Ga<sub>2</sub>In<sub>2</sub>PAs<sub>3</sub> (Cmm2, orthorhombic), point defect Cd<sub>In</sub>, 1 in 8 by HSE => calculated largest spacing between adjacent energy levels near the Fermi level 0.733 eV, calculated gap between the highest occupied and lowest unoccupied levels 0.000 eV
In<sub>3</sub>Sc<sub>2</sub>Y<sub>3</sub>N<sub>8</sub> (Cm, monoclinic), neutral point defect Y<sub>In</sub> (site 3 of 3), 32-atom cell by r²SCAN+D3(BJ) => calculated largest spacing between adjacent energy levels near the Fermi level 1.383 eV, calculated gap between the highest occupied and lowest unoccupied levels 1.383 eV
CdLi<sub>2</sub>GeS<sub>4</sub> (Pmn2<sub>1</sub>, orthorhombic), neutral point defect V<sub>Cd</sub>, 32-atom cell by HSE => calculated largest spacing between adjacent energy levels near the Fermi level 1.925 eV, calculated gap between the highest occupied and lowest unoccupied levels 1.182 eV, total magnetic moment per cell 2 μ_B, largest local magnetic moment (spin contribution) 0.509 μ_B [experimental value: undoped CdLi2GeS4 (Pmn21): band gap = 3.15 eV]
In4AlP3Sb2 (I-4m2), Ge substituting for Sb, 1 in 6 by r²SCAN => calculated largest spacing between adjacent energy levels near the Fermi level 0.451 eV, calculated gap between the highest occupied and lowest unoccupied levels 0.000 eV
SrZrP2O8 (P-1), Hf substituting for Zr, 1 in 4 by HSE (remark: doubtful: the cell isn't fully relaxed) => calculated largest spacing between adjacent energy levels near the Fermi level 6.170 eV, calculated gap between the highest occupied and lowest unoccupied levels 6.170 eV
Al<sub>6</sub>AsSb<sub>5</sub> (Cm, monoclinic), point defect P<sub>Sb</sub> (site 4 of 5), 1 in 30 by DD-RSH-CAM => calculated largest spacing between adjacent energy levels near the Fermi level 1.589 eV, calculated gap between the highest occupied and lowest unoccupied levels 1.589 eV
Ge2OF4 (Cc), neutral H interstitial, 28-atom cell by HSE (remark: doubtful) => calculated largest spacing between adjacent energy levels near the Fermi level 2.300 eV
monoclinic Lu2O3 (C2/m), neutral Lu interstitial, 30-atom cell by HSE => calculated largest spacing between adjacent energy levels near the Fermi level 4.260 eV, calculated gap between the highest occupied and lowest unoccupied levels 0.000 eV [experimental value: undoped Lu2O3 (Ia-3): band gap = 5.5 eV (optical edge)]
Cd<sub>5</sub>S<sub>2</sub>Te<sub>3</sub> (Imm2, orthorhombic), neutral point defect V<sub>Te</sub> (site 1 of 2), 30-atom cell by HSE => calculated largest spacing between adjacent energy levels near the Fermi level 1.550 eV, calculated gap between the highest occupied and lowest unoccupied levels 1.550 eV
K₂ZnO₂ (Ibam), neutral Li interstitial, 30-atom supercell by HSE => calculated largest spacing between adjacent energy levels near the Fermi level 3.098 eV, calculated gap between the highest occupied and lowest unoccupied levels 0.000 eV
Ti<sub>2</sub>Mg<sub>2</sub>CaO<sub>7</sub> (Imm2, orthorhombic), neutral point defect V<sub>Ti</sub>, 24-atom cell by PBE0 (remark: doubtful) => calculated largest spacing between adjacent energy levels near the Fermi level 2.133 eV
Co<sub>5</sub>V<sub>4</sub>Sb<sub>5</sub> (I-4, tetragonal) by r²SCAN => calculated largest spacing between adjacent energy levels near the Fermi level 0.874 eV, calculated gap between the highest occupied and lowest unoccupied levels 0.874 eV
spinel ZnGa2O4 (Fd-3m), Co substituting for Ga, 1 in 8 by sX-LDA => calculated largest spacing between adjacent energy levels near the Fermi level 4.584 eV, calculated gap between the highest occupied and lowest unoccupied levels 4.584 eV
CuNa<sub>5</sub>O<sub>2</sub>Te (P4/mmm, tetragonal) by HSE => calculated largest spacing between adjacent energy levels near the Fermi level 2.671 eV, calculated gap between the highest occupied and lowest unoccupied levels 2.671 eV
CdMgTe<sub>2</sub> (Pmc2<sub>1</sub>, orthorhombic), point defect Se<sub>Te</sub> (site 1 of 2), 6.25% Se by r²SCAN+D4 => calculated largest spacing between adjacent energy levels near the Fermi level 2.027 eV, calculated gap between the highest occupied and lowest unoccupied levels 2.027 eV
Al2PSb (Cm), Se substituting for P (site 1 of 3), 16.7% Se by LAK => calculated largest spacing between adjacent energy levels near the Fermi level 1.275 eV, calculated gap between the highest occupied and lowest unoccupied levels 0.000 eV